Within r2SCAN+D3(BJ), TaZr3Se7Te [Cm] is found to have a density of states within about 0.4 eV of the Fermi level of 0.316 states/eV per atom.
The (010) surface of BiLaO2Se [P21/m] (film 6.1 angstroms in thickness) was studied in r²SCAN, where its electron affinity equals 2.07 eV.
Within GGA-PBEsol, the point defect Cd_Al (next to 6 Ca and 3 Mg) in AlMgCa [P-62m] (1/9 substitution) is found to have a density of states within about 0.4 eV of the Fermi level of 0.641 states/eV per atom.
Within HSE, the (100) surface of BiMnSe3 [P21/m] (12.0 Å film) (remark: doubtful: it includes the strain energy of another functional's geometry) is found to have a surface energy of -0.01 J/m2.
Within HISS, the (001) surface of dimagnesium silicate [Fddd] (film 10.8 angstroms in thickness) is found to have a calculated smallest direct gap of 6.005 eV. When bulk Mg2SiO4 (forsterite, olivine, Pnma) is measured, the band gap is 8.8 eV (approximate).
Within r²SCAN, Al substituting for Pb in PbHfO3 [R3c] (1 in 6) is found to have a calculated widest gap near the Fermi level of 2.066 eV and a calculated gap between filled and empty levels of 0.696 eV. When undoped PbHfO3 (perovskite, Pbam) is measured, the band gap is 3.4 eV (optical measurement).
Ti3Ni4Ge2Sn2 [Immm] was studied in SevenNet-l3i5 (machine-learned potential), where its volume equals 15.4 Å³/atom.
The (010) surface of PbK2SeTe [P21/m] (film 6.8 angstroms in thickness) was studied in PBEsol+D3, where its electron affinity equals 2.06 eV.
barium fluosilicate [Fm-3m] was studied in GGA-PBEsol (remark: without LO-TO splitting), where its top optical phonon equals 688 cm-1.
Sn3GeSi6 [Cm] was studied in HISS, where its calculated widest gap near the Fermi level equals 0.664 eV and its calculated gap between filled and empty levels equals 0.664 eV.
The (010) surface of Al2MoTi [Imm2] (film 8.4 angstroms in thickness) was studied in GGA-PBEsol, where its density of states within about 0.2 eV of the Fermi level equals 0.715 states/eV per atom.
Within HSE, the (001) surface of InPtSr [P213] (film 14.0 angstroms in thickness) is found to have a calculated band gap of 0.00 eV.
Within r²SCAN, the (010) surface of In2SrBa2As4 [C2/m] (film 6.5 angstroms in thickness) is found to have an ionization energy of 3.35 eV.
Within HSE, the (11-20) surface of LaRuSbO6 [P312] (10.5 Å film) (remark: doubtful: the cells may be in different spin or electronic states, so their differences needn't come from the stated change) is found to have a calculated band gap of 1.58 eV.
AlGa3PSb3 [P3m1] was studied in HSE, where its calculated smallest direct gap equals 0.463 eV.
Ag8ZrHfSc10 [I4/mmm] was studied in GGA-PBEsol, where its density of states within about 0.4 eV of the Fermi level equals 1.080 states/eV per atom and its energy of mixing from Sc5HfAg4 and Sc5ZrAg4 in the P4/mmm structure equals 0.316 meV/atom.
Within GAM, the neutral point defect V_Mg in caesium magnesium bromide [P63/mmc] (30 atoms/cell) (remark: doubtful: the moment doesn't fit the electron count, so bands are partly filled on this k-mesh) is found to have a net spin moment of the cell of 1.75 μB and a largest spin moment on one atom of 0.144 μB.
Within GGA-PBEsol, the point defect S_Cl (site 1 of 4) in cuprous tetrachloroaluminate [Pna21] (1/16 substitution) is found to have a net spin moment of the cell of 1.002 μB and a largest spin moment on one atom of 0.273 μB.
The (11-20) surface of SrNa2O2 [P-3m1] (film 11.2 angstroms in thickness) was studied in HSE, where its mean distance to the nearest neighbour equals 2.319 Å, its distance between the film's outermost nuclei equals 9.546 Å and its shortest distance between two atoms equals 2.206 Å.
Within HSE, the neutral point defect V_B in Al3B2As5 [Cm] (30 atoms/cell) is found to have a calculated widest gap near the Fermi level of 0.890 eV and a calculated gap between filled and empty levels of 0.000 eV.
Within HSE, InPd2Ti [P63/mmc] is found to have a calculated band gap of 0.00 eV.
A neutral Sn interstitial in Pb3Sn3Se2Te4 [P-1] (36-atom cell) was studied in GGA-PBEsol, where its calculated gap between filled and empty levels equals 0.000 eV.
Within r2SCAN+SOC, the neutral point defect V_Pt (next to 1 As, 7 Cu and 4 Pt) in Cu5Pt6As [Immm] (36 atoms/cell) is found to have a density of states within about 0.4 eV of the Fermi level of 0.459 states/eV per atom.
Within r²SCAN, Zr2La2GeO9 [C2/m] is found to have a calculated widest gap near the Fermi level of 4.398 eV and a calculated gap between filled and empty levels of 4.398 eV.